Calculated properties

Within r2SCAN+rVV10, monoclinic titanium orthosilicate in C2, no. 5 ([001] axis strained uniaxially by +1.5%) is found to have a calculated minimum direct energy gap of 4.277 eV. Within DFT (PBEsol), a freestanding sheet of Bi3SbTe6 is found to have an ionisation energy of 5.23 eV. When AgCl (Fm-3m) is measured, the volume is 21.33 Å³/atom (diffraction). Within WC, rock-salt silver chloride in Fm-3m, no. 225 (P21/m symmetry prior to optimization) is found to have a volume of 20.3 Å3/atom. Within DFT (PBEsol), orthorhombic iron phosphate in Cmcm, no. 63 (ferromagnetically ordered) is found to have a calculated band-gap energy of 0.00 eV.